formula  symmetry  system  functional  remark  volume [Å³ per atom]  experimental value
CaLaRu2Sn2 intermetallic  No. 99  +4.5% biaxial strain in the (001) plane  hybrid DFT (HSE06)  -  26.0  -
FeMn4 intermetallic  No. 87  at 12 GPa  PET-OMat-S (machine-learned potential)  -  10.3  -
Zr4CO3  P2/m  -  MACE-MPA-0 (machine-learned potential)  doubtful: it relaxed to a cell whose proportions differ from the given one's by over 8%  12.8  -
tungsten nitride WN2  No. 227  +1.2% biaxial strain in the (001) plane  DFT (PBEsol)  -  26.0  unstrained WN2 (R-3m): volume = 13.18 Å³/atom (diffraction)
CuBS2  No. 122  -0.5% uniaxial strain along [110]  vdW-DF  -  15.3  -
WMo2 intermetallic  No. 123  -  DFT (LDA)  -  15.1  -
zirconium sulfide Zr2S  No. 194  -  DFT (LDA)  -  19.4  -
Cr2MoRh9 intermetallic  No. 164  -  hybrid DFT (HSE06)  doubtful  13.7  -